DFT results

At the PBEsol level, CoAl₅ (P4/mmm, tetragonal) shows an atomic volume of 14.6 Å^3/atom. According to r²SCAN, Sr₂IrO₄ (I4/mmm, tetragonal) has a density of states within about 0.2 eV of the Fermi energy of 0.527 states/eV per atom. According to r²SCAN, a two-dimensional structure of GeSe (uniaxial strain of +1.5% parallel to the shortest primitive vector) has a theoretical smallest direct gap of 1.050 eV. According to revPBE, RbGaF₄ (I4̄m2, tetragonal) (in the CsGaF₄ lattice) has a theoretical bandgap energy of 5.18 eV. At the PBEsol level, Pd₂In₃ (C2/m, monoclinic) (external pressure of 0.5 GPa) shows an atomic volume of 19.1 Å^3/atom. According to r²SCAN, NaInRe₂O₈ (I4̄, tetragonal) (remark: doubtful) has a conduction-band effective mass of 2.37 m0. At the GW (G0W0@LDA) level, rocksalt SrS (Fm3̄m, cubic) shows a theoretical bandgap energy of 4.19 eV. As measured, it has a band gap of 4.3 eV (face-centred cubic). According to HSE06@PBE, wurtzite GaAs (P63mc) (-1.6% uniaxial strain along [1-100]) has a theoretical bandgap energy of 1.08 eV. As measured, unstrained GaAs (phase not stated) has a band gap of 1.5 eV (onset of fitted square-root DOS curve after zero-loss subtraction, EELS). At the r²SCAN level, a sheet of TaMoSe4 shows a density of states within about 0.2 eV of the Fermi energy of 0.497 states/eV per atom. According to r²SCAN, L10 FePd (P4/mmm, tetragonal) has a density of states within about 0.2 eV of the Fermi energy of 0.608 states/eV per atom, a near-E_F spin polarization of -59.08 %, a largest local magnetic moment (spin contribution) of 3.268 μ_B and an E − E(CuPt-type) of -90.71 meV per atom. Experimentally, it has an ordered moment of 3.01 μB (for Fe, extrapolated from room temperature to 0 K, by neutron diffraction). According to LDA, InGa4N4Sb (R3m) has a density of states within about 0.2 eV of the Fermi energy of 0.109 states/eV per atom. According to HSE06, LaPb2NbO6 (P4/mmm) has a theoretical bandgap energy of 0.63 eV.